First-principles data

formula & symmetry & system & observed & method & remark & result \\
\hline
h-tungsten(VI) oxide & P6/mmm, No. 191 & - & WO3 (hexagonal, P6/mmm): band gap = 2.74 eV (nanostructure, UV-vis diffuse reflectance) & DFT-HSE06 & - & calculated widest gap in the density of states around EF 1.722 eV; calculated highest occupied to lowest unoccupied eigenvalue gap 1.722 eV \\
CaMnOS & Cmc2_1, No. 36 & - & - & DFT-PBEsol & not the ground state & maximum local spin moment 3.872 μ_B \\
Hf3RhCo2 intermetallic & Cmmm, No. 65 & - & - & SevenNet-l3i5 (machine-learned potential) & - & volume 16.3 Å3/atom \\
LaInAl intermetallic & P31m, No. 157 & neutral vacancy on the indium sublattice, 27-atom cell & - & DFT-HSE06 & - & electronic density of states near the Fermi level (within about 0.4 eV) 0.498 states/eV per atom \\